First-principles data

[HSE06] Sc₃ZrN₄ [Cmmm], neutral Sc vacancy (site 2 of 2), 32-atom cell: D(E) averaged from about 0.4 eV below to about 0.4 eV above EF = 0.073 states/eV per atom
[PET-MAD-S 1.6 (machine-learned potential)] Ta₂MoAlN₂ [P4/nmm], neutral Ta vacancy (site 1 of 2), 48-atom cell, from the pure elements: E_form = 2.36 eV
[r2SCAN] Ba2Pt3PdGa4 [C222], neutral Ga vacancy (site 2 of 3), 30-atom cell: average outward relaxation of the first-neighbor shell around the defect = 0.154 angstrom, maximum displacement of a host atom from its unrelaxed position = 0.155 angstrom
[r2SCAN+D3(BJ)] H3OBr [R3m]: mean atomic volume = 12.9 Å³/atom
[PBEsol] rhombohedral BiAlO₃ [R3c]: formation enthalpy = -2.21 eV atom⁻¹
[GAM] NbMo₇ [P4/mmm], W-for-Mo substitution (site 1 of 4), 1 in 28: D(E) averaged from about 0.4 eV below to about 0.4 eV above EF = 0.532 states/eV per atom
[r2SCAN+SOC] Li2PtAl [F-43m]: calculated band gap Eg = 0.00 eV
[HSE12] Ba₂Zn, thin film exposing the (110) face, about 12 Å thick, with Sr for the outermost Ba: calculated band gap Eg = 0.00 eV
[r2SCAN] RuCo₄InGa₂ [I4/mmm]: net magnetic moment μ = 0.42 μB/atom
[BEEF-vdW] Cs₃TlCd₂Ti₂O₈ [P4̄]: median of the optical transition energies = 6.846 eV
[BEEF-vdW] CaNi2Ga [C2/m]: D(E) averaged from about 0.4 eV below to about 0.4 eV above EF = 0.522 states/eV per atom
[r2SCAN+SOC] TaSiC₂ [Cm]: D(E) averaged from about 0.4 eV below to about 0.4 eV above EF = 0.307 states/eV per atom
[optB88-vdW] mitrofanovite Pt₃Te₄, Ir-for-Pt substitution (next to 3 Pt and 3 Te), 1 in 12 (remark: doubtful: it includes the strain energy of another functional's geometry): substitution energy = 0.97 eV
[PBEsol] MgGa₂ [I4/mmm], Al-for-Mg substitution, 1 in 9 (remark: doubtful): D(E) averaged from about 0.4 eV below to about 0.4 eV above EF = 0.395 states/eV per atom
[HSE06] YTaN2O [Pnma], (100) surface, 8.5 Å film: calculated band gap Eg = 2.59 eV; vs experiment: bulk YTaN2O (alloy, Pnma): band gap 2.1 eV (diffuse reflectance)
[LDA] Sc6CN2 [C2/m], (100) surface, 20.6 Å film: D(E) averaged from about 0.2 eV below to about 0.2 eV above EF = 0.725 states/eV per atom